With BLYP, we obtain for Bi3FeMo2O12 (C2/c) (remark: of the electrons alone, at long wavelengths) a refractive index of 2.42 and a birefringence of 0.195.
With DFT (PBEsol), we obtain for BaLa₂ZnO₅ (I4/mcm, #140) (remark: of the electrons alone, at long wavelengths) a refractive index of 2.21 and a birefringence of 0.0285.
Calculations on paratellurite (TeO₂) with HSE06+D3 (remark: of the electrons alone, at long wavelengths) yield a refractive index of 2.20 and a birefringence of 0.134. In experiments on TeO2 (P41212), the refractive index is 2.35 and the size of the birefringence is 0.16 (paratellurite, single crystal, at 589 nm).
Calculations on ZrO2 (P42/nmc) (on the r2SCAN structure) with DFT (PBEsol) (remark: on the structure from r²SCAN, of the electrons alone, at long wavelengths) yield a refractive index of 2.36 and a birefringence of 0.146. In the lab, ZrO2 (phase not stated) shows a size of the birefringence of 0.07. In the lab, ZrO2 (tetragonal, P42/nmc) shows a refractive index of 2.05 (film, visible region, approximate).
Calculations on BaZnF₄ (Cmc2₁, #36) with BLYP (remark: of the electrons alone, at long wavelengths) yield a refractive index of 1.56 and a birefringence of 0.0380. In the lab, BaZnF4 (Cmc21) shows a refractive index of 1.5155 (single crystal, middle principal value, along polar a axis (A21am setting)).
Calculations on KCl with DFT (PBEsol) (remark: of the electrons alone, at long wavelengths) yield a refractive index of 1.54 and a birefringence of 0.000. Experiment gives it a refractive index of 1.49 (at 1064 nm).
Calculations on rock-salt LiCl with r2SCAN0 (remark: of the electrons alone, at long wavelengths) yield a refractive index of 1.66 and a birefringence of 0.000. Experiment gives it a refractive index of 1.663 (at 589 nm, grain immersion in white light).
With DFT (PBEsol), we obtain for MgGa₂S₄ (C2/c, #15) (r2SCAN-optimized structure) (remark: on the structure from r²SCAN, of the electrons alone, at long wavelengths) a refractive index of 2.40 and a birefringence of 0.0906.
With r2SCAN+rVV10 with independent particles and r2SCAN+rVV10's gap, we obtain for chalcopyrite CdGeAs₂ (I4̄2d, #122) (lattice parameters and atomic positions from r2SCAN+rVV10) (remark: at long wavelengths) a refractive index of 3.90 and a birefringence of 0.217. When it is measured, the refractive index is 3.4 (single crystal, 298 K, zero-frequency limit, electronic part only) and the size of the birefringence is 0.096 (single crystal, positive uniaxial).
With BLYP, we obtain for La₂Ti₂O₇ (P2₁, #4) (remark: of the electrons alone, at long wavelengths) a refractive index of 2.29 and a birefringence of 0.137.
Calculations on weissbergite (TlSbS₂) (lattice parameters and atomic positions from r2SCAN+rVV10) with r2SCAN+rVV10 with independent particles and G0W0's gap, at long wavelengths yield a refractive index of 2.97 and a birefringence of 0.457.
With revPBE+D3, we obtain for chrysoberyl (BeAl₂O₄) (remark: of the electrons alone, at long wavelengths) a refractive index of 1.77 and a birefringence of 0.00798. Measurements on it find a refractive index of 1.75 (at 589 nm) and a size of the birefringence of 0.009 (chrysoberyl, single crystal, approximate).